When monoclinic In₂AlGaMg₂O₈ [Pm, #6] is calculated with HSE06@PBE, the computed band-gap energy is 3.68 eV. Experimentally, Se (P3221) has a band gap of 1.8 eV (298 K). When trigonal Se [P3221] is calculated with DFT-PBEsol, the computed band-gap energy is 0.41 eV. When rhombohedral PbBi₂TiO₆ [R3, #146] (+2% (0001) biaxial strain, out-of-plane dimension fixed) is calculated with DFT (LDA), the computed band-gap energy is 2.04 eV. In the lab, In0.5Ga0.5N (alloy, wurtzite, P63mc) shows a band gap of 1.75 eV (film, 295 K, optical absorption). We ran PBE0@PBE on monoclinic InGaN₂ [Cm, #8] (uniaxially strained by +3% along [001]) and found that its computed band-gap energy is 2.08 eV. When tetragonal MoNb [P4/mmm, #123] is calculated with DFT-PBE, the computed band-gap energy is 0.00 eV. Experimentally, unstrained AlAs (F-43m) has a band gap of 2.16 eV (298 K). When wurtzite aluminium arsenide (cell parameters taken from GaAs) is calculated with DFT-r2SCAN, the computed band-gap energy is 2.11 eV. When monoclinic HfPtS₄ [P2/m, #10] (under biaxial strain of -1.5% in the (100) plane) is calculated with HSE06@PBE, the computed band-gap energy is 1.35 eV. We ran DFT-PBE on a nanosheet of ZrMoSe₄ (uniaxially strained in-plane by +1%, normal to a shortest lattice vector) and found that its computed band-gap energy is 0.00 eV. When orthorhombic SiGeO₄ [Cmmm, #65] (under biaxial strain of -0.75% in the (001) plane) is calculated with HSE06@PBE, the computed band-gap energy is 5.16 eV. We ran GW (G0W0@PBEsol) on rhombohedral ScGaAlInO₆ [R3, #146] and found that its computed band-gap energy is 5.13 eV. When monoclinic LiAsI₄ [C2/m, #12] is calculated with r2SCAN+D3(BJ), the computed band-gap energy is 1.61 eV. In the lab, BN (phase not stated) shows a band gap of 6.4 eV (300 K, indirect). When w-boron nitride is calculated with PBEsol+D3(BJ), the computed band-gap energy is 5.04 eV. When OsSbSe [P21/c] (+2.4% biaxial strain in the (001) plane, other dimensions held) is calculated with DFT-HSE06, the computed band-gap energy is 1.72 eV. Experimentally, YN (Fm-3m) has a band gap of 1.5 eV. We ran DFT-PBE on hexagonal YN (yttrium(III) nitride) [P6̄m2, #187] and found that its computed band-gap energy is 0.00 eV. When Sc2AlGa3N6 [P2/m] (on the lattice of Sc2AlIn3N6) is calculated with DFT-HSE06 (remark: doubtful: a control may not isolate what it is meant to, or may not be quite as described), the computed band-gap energy is 1.57 eV. We ran DFT-HSE06 on ZnHfO3 [R3c] and found that its computed band-gap energy is 5.16 eV. When hexagonal CuF (copper monofluoride) [P6₃mc, #186] is calculated with r2SCAN0, the computed band-gap energy is 2.52 eV. When YNi2Si2 [I4/mmm] is calculated with vdW-DF2, the computed band-gap energy is 0.00 eV. We ran B3LYP on cubic Al₃GaSb₄ [P4̄3m, #215] (at a pressure of 3 GPa) and found that its computed band-gap energy is 1.67 eV. We ran optB88-vdW on ZrTi6PtSi8 [Pm] (+2.25% uniaxial strain along [001], other dimensions held) and found that its computed band-gap energy is 0.00 eV. As measured, unstrained AlN (wurtzite, P63mc) has a band gap of 6.2 eV (298 K). We ran DFT-PBEsol on AlN [Fm-3m] (-1% biaxial strain in the (111) plane) and found that its computed band-gap energy is 4.63 eV. We ran HSE06@PBE on SnGeSi2O8 [P1] (+2.4% biaxial strain in the (001) plane) and found that its computed band-gap energy is 5.05 eV. We ran HSE06@PBE on orthorhombic caustic soda (+4.5% (001) biaxial strain, out-of-plane dimension fixed) and found that its computed band-gap energy is 4.49 eV. Experiment gives In0.5Al0.5P (zincblende random alloy, F-43m) a smallest direct gap of 2.6 eV (film, low-temperature optical absorption). We ran HSE06@PBE on trigonal InAlP₂ [P3m1, #156] (under biaxial strain of +1% in the (0001) plane) and found that its computed band-gap energy is 1.95 eV. We ran GW (G0W0@PBE) on orthorhombic GeSnO₃ [Amm2, #38] and found that its computed band-gap energy is 2.29 eV. As measured, ZrSiO4 (amorphous) has a band gap of 6.0 eV. When monoclinic ZrSiO₄ (zirconium(IV) silicate) [C2, #5] is calculated with HSE03, the computed band-gap energy is 6.07 eV. When cubic PbHf₃O₄H₆ [Fm3̄m, #225] (at a pressure of 12 GPa) is calculated with DFT-PBEsol, the computed band-gap energy is 1.34 eV. When trigonal SbGaP₂ [P3m1, #156] (at a pressure of 6 GPa) is calculated with vdW-DF2, the computed band-gap energy is 0.00 eV. When monoclinic FeCo₂ [C2/m, #12] (uniaxially strained by -1.5% along [001]) is calculated with DFT-PBEsol, the computed band-gap energy is 0.00 eV. We ran SCAN on orthorhombic CaCuOS [Pmmm, #47] (at a pressure of 20 GPa) and found that its computed band-gap energy is 0.00 eV. We ran DFT-r2SCAN on trigonal Sc₂MnGeTe₅ [P3m1, #156] and found that its computed band-gap energy is 0.43 eV. We ran HSE06@PBE on cubic Ba₂LaTaO₆ [Fm3̄m, #225] and found that its computed band-gap energy is 5.24 eV.